compound; space group; case; experimental value; method; volume [Å³ per atom]
SnO2; P3221, #154; -; SnO2 (P42/mnm): volume 11.97 Å³/atom (diffraction); MACE-MPA-0 (machine-learned potential); 19.4
Ge7C; Pmn21, #31; -; -; LDA; 18.9
CrMoO6; P4/mmm, #123; 7.5 GPa; -; PBEsol; 12.2
SnSiGe2; P3m1, #156; under biaxial strain of +1.5% in the (0001) plane; -; PET-OMat-S (machine-learned potential); 26.4
SbAlO3; P4mm, #99; -; -; rev-vdW-DF2; 11.5
GaAlNP; Pmm2, #25; under biaxial strain of -2% in the (001) plane; -; LDA; 14.6
Ba3Hf2ZrO9; P-3m1, #164; -; -; PBEsol; 14.5
Li4AgInSn2; R-3m, #166; uniaxial strain ε = -0.75% along [11-20]; -; PBE; 18.6
TaVSe5; I4mm, #107; 4 GPa; -; PET-MAD-S 1.6 (machine-learned potential); 33.4
ScAl3O6; P-3m1, #164; 4 GPa; -; PET-MAD-S 1.6 (machine-learned potential); 9.5
ZrCl3; P63/mcm, #193; -; ZrCl3 (C2/m): volume 40.84 Å³/atom (diffraction); PBE+D3(BJ); 26.1
HfWN2; P-6, #174; under biaxial strain of +0.75% in the (0001) plane; -; PBE; 11.8
In2SSe2; P3m1; at 6 GPa; -; r²SCAN+D4; 22.3
MgZnO2; P4/mmm, #123; -; -; PBE; 9.9
CdZnSe2; P3m1, #156; -; -; CHGNet 0.3.0 (machine-learned potential); 26.6
beta-Si3N4; P63/m; -0.5% uniaxial strain along [0001]; unstrained Si3N4 (P63/m): volume 10.39 Å³/atom (150 K, diffraction); PBEsol; 10.5